[TM] Ti3Ir2CoAl3 (P-62m, No. 189): cell volume per atom = 14.5 Å3/atom
[vdW-DF3-opt1] ordered Mg0.75Cd0.25O (Pmmm, No. 47): cell volume per atom = 10.5 Å3/atom
[hybrid DFT (HSE06)] ordered Ga0.5Al0.5P (R3m, No. 160), +1.5% biaxial strain in the (0001) plane: cell volume per atom = 20.9 Å3/atom
[DFT (r2SCAN)] Y3Ir2Pd (P4/mmm, No. 123): cell volume per atom = 20.4 Å3/atom
[PET-OMat-S (machine-learned potential)] TiNbGeC (P-3m1, No. 164): cell volume per atom = 14.0 Å3/atom
[PET-OMAD-S (machine-learned potential)] ordered In0.5Al0.5As0.25Sb0.75 (P-4m2, No. 115): cell volume per atom = 30.2 Å3/atom
[DFT-LDA] Pb3HgSnS5 (R3m, No. 160): cell volume per atom = 23.2 Å3/atom
[rVV10] ordered ZrS0.5SeTe0.5 (Cm, No. 8), -0.5% uniaxial strain along [010]: cell volume per atom = 27.0 Å3/atom
[DFT (PBEsol)] Pt2Al (Fm-3m): cell volume per atom = 15.9 Å3/atom
[DFT (r2SCAN)] ordered MgGeAs1.5P0.5 (C2, No. 5): cell volume per atom = 23.9 Å3/atom
[r2SCAN-L] TlCdRhI6 (P312): cell volume per atom = 39.7 Å3/atom
[hybrid DFT (HSE06)] Sc3Sn (P63/mmc): cell volume per atom = 22.9 Å3/atom
[PET-OMat-S (machine-learned potential)] TaW3Mo4 (Pmmm): cell volume per atom = 16.2 Å3/atom
[DFT (r2SCAN)] Ru3LiSi2 (P4/mmm, No. 123): cell volume per atom = 12.4 Å3/atom
[DFT (PBEsol)] PrAgO (P4/nmm, No. 129): cell volume per atom = 19.0 Å3/atom
[r2SCAN+D3(BJ)-ATM] Mg2Sb2O7 (C2/m, No. 12): cell volume per atom = 13.5 Å3/atom
[DFT (PBEsol)] Ta2Mn2Ir3Rh (Fmmm, No. 69): cell volume per atom = 14.1 Å3/atom
[DFT (PBEsol)] ordered BaCa4Zn0.5Cd0.5 (I4/mmm, No. 139): cell volume per atom = 37.8 Å3/atom
[DFT (r2SCAN)] Ta6CN5 (P-6m2, No. 187): cell volume per atom = 10.9 Å3/atom
[DFT (PBEsol)] IrCuZnAl (I-4m2, No. 119): cell volume per atom = 13.1 Å3/atom
[MS-PBEl] SrMgLa2 (Fm-3m, No. 225): cell volume per atom = 37.3 Å3/atom
[hybrid DFT (HSE06)] Li2AgSn (Fm-3m, No. 225): cell volume per atom = 17.1 Å3/atom; vs expt.: volume = 17.68 Å³/atom (diffraction)
[DFT (r2SCAN)] ZnSnBi2 (R3m, No. 160): cell volume per atom = 34.5 Å3/atom
[hybrid DFT (HSE06)] CoB (Pnma, No. 62), +0.8% biaxial strain in the (001) plane: cell volume per atom = 7.5 Å3/atom; vs expt.: unstrained CoB (Pnma): volume = 7.86 Å³/atom (diffraction)
[HSE06+D3] Mn2F3I (Cm) (remark: not the ground state): cell volume per atom = 23.4 Å3/atom
[PET-OMat-S (machine-learned potential)] Li4MgN2 (R-3m, No. 166): cell volume per atom = 11.0 Å3/atom
[r2SCAN+D3(BJ)] LaBiRuAlO6 (R3), at 12 GPa: cell volume per atom = 10.9 Å3/atom
[PET-OMAD-S (machine-learned potential)] TaIr2In (I4/mmm, No. 139): cell volume per atom = 16.0 Å3/atom
[hybrid DFT (HSE06)] Mg2NiAu (Fm-3m, No. 225): cell volume per atom = 15.7 Å3/atom
[rVV10] VO2 (P63mc, No. 186): cell volume per atom = 11.0 Å3/atom; vs expt.: VO2 (P21/c): volume = 9.79 Å³/atom (diffraction)
[DFT (r2SCAN)] YNbO4 (Cmc21, No. 36): cell volume per atom = 13.1 Å3/atom; vs expt.: YNbO4 (C2/c): volume = 12.36 Å³/atom (diffraction)
[DFT (r2SCAN)] In4AlGaP4Sb2 (P1, No. 1): cell volume per atom = 26.5 Å3/atom